Calculated properties

crystal	symmetry	system	method	remark	result	lab value
ordered InP0.5As0.375Sb0.125	P3m1, #156	selenium incorporated on the arsenic sublattice (Se_{As}) (site 3 of 3), 1/9 substitution	r²SCAN	-	lattice constant a 4.294 Å; lattice constant c 28.12 Å; mean distance from the doped site to its 4 nearest neighbours 2.750 Å; change in volume per atom 0.644 %	-
Fe5Rh	C2/m, #12	(100)-oriented surface, d_slab = 4.3 Å	GGA-PBEsol	-	net moment 2.57 μB/atom	-
MgZnO2	C222	neutral Zn vacancy (site 1 of 2), 24-atom cell	PBEsol+D3	doubtful	calculated widest gap near the Fermi level 1.615 eV	MgZnO2 (alloy, P63mc): band gap 4.5 eV (film)
PbSn2Te3	Immm, #71	-	HSEsol+SOC	doubtful: the gap is so narrow that the bands may be crossed or inverted	calculated band gap 0.04 eV	-